NbS3-HP (space group P21/m, #11) | r2SCAN+rVV10 | ω_max 520 cm^-1 | first moment of the normalized phonon density of states 260 cm^-1 | Debye temperature from the first moment of the phonon density of states 499 K | largest gap in the vibrational density of states (VDOS) 60 cm^-1 | zero-point energy 48.3 meV/atom | specific heat c_v at 298 K 0.457 J g⁻¹ K⁻¹
Zr2O(AsO4)2 (space group C2/m) | r2SCAN | ω_max 1022 cm^-1 | frequency of the highest longitudinal optical (LO) mode at the Γ point 1018 cm^-1 | first moment of the normalized phonon density of states 404 cm^-1 | Debye temperature from the first moment of the phonon density of states 775 K | largest gap in the vibrational density of states (VDOS) 97 cm^-1 | zero-point energy 75.1 meV/atom
AgMnCrS4 (space group Imma, #74) | r2SCAN (remark: may be too low, without LO-TO splitting) | ω_max 382 cm^-1
monoclinic Ga2S3 (space group Cc, #9) | r2SCAN | ω_max 432 cm^-1 | frequency of the highest longitudinal optical (LO) mode at the Γ point 432 cm^-1 | first moment of the normalized phonon density of states 229 cm^-1 | Debye temperature from the first moment of the phonon density of states 439 K | largest gap in the vibrational density of states (VDOS) 49 cm^-1 | zero-point energy 42.6 meV/atom; vs experiment: Ga2S3 (γ, F-43m): zone-centre LO phonon = 10.8 THz, or 360 cm⁻¹ (298 K, infrared reflectivity)
ScHf6N8 (space group Fm-3m, #225) | r2SCAN | ω_max 632 cm^-1 | first moment of the normalized phonon density of states 350 cm^-1 | Debye temperature from the first moment of the phonon density of states 672 K | largest gap in the vibrational density of states (VDOS) 101 cm^-1 | zero-point energy 65.2 meV/atom | specific heat c_v at 298 K 0.234 J g⁻¹ K⁻¹
ordered Cd0.8Zn0.2O (space group I4, #79) | r2SCAN (remark: may be too low, without LO-TO splitting) | ω_max 490 cm^-1
Rb2CuCl4 (space group Cmce, #64) | r2SCAN+rVV10 | ω_max 311 cm^-1 | frequency of the highest longitudinal optical (LO) mode at the Γ point 311 cm^-1 | first moment of the normalized phonon density of states 129 cm^-1 | Debye temperature from the first moment of the phonon density of states 248 K | largest gap in the vibrational density of states (VDOS) 37 cm^-1 | zero-point energy 24.0 meV/atom
Li4(BH4)(NH2)3 (space group I213, #199) | r2SCAN | ω_max 3498 cm^-1 | first moment of the normalized phonon density of states 1007 cm^-1 | Debye temperature from the first moment of the phonon density of states 1931 K | largest gap in the vibrational density of states (VDOS) 968 cm^-1 | zero-point energy 187.2 meV/atom | specific heat c_v at 298 K 2.56 J g⁻¹ K⁻¹
TiSe5 (space group Cmcm, #63) | r2SCAN+rVV10 (remark: may be too low, without LO-TO splitting) | ω_max 350 cm^-1
antiperovskite Tb3InN | r2SCAN | ω_max 455 cm^-1 | first moment of the normalized phonon density of states 165 cm^-1 | Debye temperature from the first moment of the phonon density of states 317 K | largest gap in the vibrational density of states (VDOS) 163 cm^-1 | zero-point energy 30.8 meV/atom | specific heat c_v at 298 K 0.191 J g⁻¹ K⁻¹
Cu2CdGeTe2Se2 (space group Fmm2, #42) | r2SCAN+rVV10 (remark: may be too low, without LO-TO splitting) | ω_max 253 cm^-1
Ta2O5 (space group Cm, #8) | r2SCAN | ω_max 958 cm^-1 | frequency of the highest longitudinal optical (LO) mode at the Γ point 954 cm^-1 | first moment of the normalized phonon density of states 392 cm^-1 | Debye temperature from the first moment of the phonon density of states 752 K | largest gap in the vibrational density of states (VDOS) 0 cm^-1 | zero-point energy 72.9 meV/atom
YBiO3 (space group R-3) | r2SCAN | ω_max 612 cm^-1 | frequency of the highest longitudinal optical (LO) mode at the Γ point 612 cm^-1 | first moment of the normalized phonon density of states 271 cm^-1 | Debye temperature from the first moment of the phonon density of states 519 K | largest gap in the vibrational density of states (VDOS) 0 cm^-1 | zero-point energy 50.3 meV/atom
Zr3O3N2 (space group Cmc21) | r2SCAN | ω_max 863 cm^-1 | frequency of the highest longitudinal optical (LO) mode at the Γ point 863 cm^-1 | first moment of the normalized phonon density of states 370 cm^-1 | Debye temperature from the first moment of the phonon density of states 711 K | largest gap in the vibrational density of states (VDOS) 21 cm^-1 | zero-point energy 68.9 meV/atom
LaPtAl (space group Pnma) | r2SCAN | ω_max 271 cm^-1 | first moment of the normalized phonon density of states 140 cm^-1 | Debye temperature from the first moment of the phonon density of states 269 K | largest gap in the vibrational density of states (VDOS) 79 cm^-1 | zero-point energy 26.0 meV/atom | specific heat c_v at 298 K 0.198 J g⁻¹ K⁻¹
InF2 (space group C2/m, #12) | r2SCAN | ω_max 491 cm^-1 | frequency of the highest longitudinal optical (LO) mode at the Γ point 490 cm^-1 | first moment of the normalized phonon density of states 226 cm^-1 | Debye temperature from the first moment of the phonon density of states 433 K | largest gap in the vibrational density of states (VDOS) 0 cm^-1 | zero-point energy 42.0 meV/atom
BaSnS2 (space group P21/c, #14) | r2SCAN+rVV10 | ω_max 309 cm^-1 | frequency of the highest longitudinal optical (LO) mode at the Γ point 309 cm^-1 | first moment of the normalized phonon density of states 149 cm^-1 | Debye temperature from the first moment of the phonon density of states 286 K | largest gap in the vibrational density of states (VDOS) 35 cm^-1 | zero-point energy 27.8 meV/atom; vs experiment: Debye temperature = 198 K (monoclinic, powder, calorimetric, heat capacity)
Ag2HgGeTe3S (space group Cm, #8) | r2SCAN+rVV10 | ω_max 375 cm^-1 | frequency of the highest longitudinal optical (LO) mode at the Γ point 375 cm^-1 | first moment of the normalized phonon density of states 119 cm^-1 | Debye temperature from the first moment of the phonon density of states 228 K | largest gap in the vibrational density of states (VDOS) 109 cm^-1 | zero-point energy 22.1 meV/atom
SnN2Se2 (space group C2/m) | r2SCAN+rVV10 | ω_max 2401 cm^-1 | first moment of the normalized phonon density of states 266 cm^-1 | Debye temperature from the first moment of the phonon density of states 511 K | largest gap in the vibrational density of states (VDOS) 2136 cm^-1 | zero-point energy 49.6 meV/atom | specific heat c_v at 298 K 0.370 J g⁻¹ K⁻¹
marcasite-type OsSb2 | r2SCAN | ω_max 238 cm^-1 | frequency of the highest longitudinal optical (LO) mode at the Γ point 238 cm^-1 | first moment of the normalized phonon density of states 155 cm^-1 | Debye temperature from the first moment of the phonon density of states 298 K | largest gap in the vibrational density of states (VDOS) 0 cm^-1 | zero-point energy 28.9 meV/atom
Ba2Sr2BiSbO (space group I4mm) | r2SCAN+rVV10 | ω_max 355 cm^-1 | frequency of the highest longitudinal optical (LO) mode at the Γ point 293 cm^-1 | first moment of the normalized phonon density of states 116 cm^-1 | Debye temperature from the first moment of the phonon density of states 222 K | largest gap in the vibrational density of states (VDOS) 0 cm^-1 | zero-point energy 21.6 meV/atom
InMoO4F (space group C2/m) | r2SCAN | ω_max 1008 cm^-1 | frequency of the highest longitudinal optical (LO) mode at the Γ point 1008 cm^-1
Rb2PdSe2 (space group Immm) | r2SCAN+rVV10 | ω_max 244 cm^-1 | frequency of the highest longitudinal optical (LO) mode at the Γ point 244 cm^-1 | first moment of the normalized phonon density of states 115 cm^-1 | Debye temperature from the first moment of the phonon density of states 220 K | largest gap in the vibrational density of states (VDOS) 20 cm^-1 | zero-point energy 21.3 meV/atom
alpha-LaS2 | r2SCAN | ω_max 421 cm^-1 | first moment of the normalized phonon density of states 186 cm^-1 | Debye temperature from the first moment of the phonon density of states 356 K | largest gap in the vibrational density of states (VDOS) 107 cm^-1 | zero-point energy 34.5 meV/atom | specific heat c_v at 298 K 0.341 J g⁻¹ K⁻¹